Calculated properties

Task: estimate the PBE result for TaNbCo6 [P4/mmm].
Answer: average volume per atom 12 Å^3/atom

Experiment gives Mn6Ni16Si7 (Fm-3m) a volume of 11.96 Å³/atom (diffraction).
Q: What does PBE give for G-phase Mn6Ni16Si7?
A: The average volume per atom is 12 Å^3/atom.

Q: What does r2SCAN give for In2GaP2Bi [P3m1]?
A: The average volume per atom is 28 Å^3/atom.

Task: estimate the SevenNet-l3i5 (machine-learned potential) result for cadmium zinc gallium oxide (CdZnGa4O8) [F-43m] (pressurized to 5 GPa).
Answer: average volume per atom 11 Å^3/atom

Q: What does PET-OMAD-S (machine-learned potential) give for gold indium antimonide (Au4In7Sb) [Amm2] (uniaxial [010] strain of -1.5%)?
A: The average volume per atom is 24 Å^3/atom.

Task: estimate the PBE result for Ti2HfCN2 [Immm] (pressurized to 4 GPa).
Answer: average volume per atom 10 Å^3/atom

Task: estimate the PBEsol result for Mg3Hg3Se2Te4 [P3m1].
Answer: average volume per atom 32 Å^3/atom

In the lab, CrB2 (P6/mmm) at ambient pressure shows a volume of 7.82 Å³/atom (diffraction).
Task: estimate the PET-OMat-S (machine-learned potential) result for chromium diboride [P63/mmc] (pressurized to 8 GPa).
Answer: average volume per atom 8 Å^3/atom

Q: What does PBE+D3(BJ) give for hafnium titanium selenide (HfTi4Se10) [P-3m1] (-1.6% isotropic strain within the (0001) plane)?
A: The average volume per atom is 21 Å^3/atom.

Q: What does PBEsol give for zinc molybdenum tungsten nitride (Zn6MoWN8) [Pm] (+1.5% isotropic strain within the (010) plane)?
A: The average volume per atom is 12 Å^3/atom.

Q: What does PET-MAD-S 1.6 (machine-learned potential) give for BVO4 [I-4] (uniaxial [110] strain of +0.8%)?
A: The average volume per atom is 14 Å^3/atom.

In the lab, Ca3PbO (Pm-3m) shows a volume of 22.77 Å³/atom (diffraction).
Task: estimate the revPBE+D3(BJ) result for antiperovskite Ca3PbO [Pm-3m].
Answer: average volume per atom 22 Å^3/atom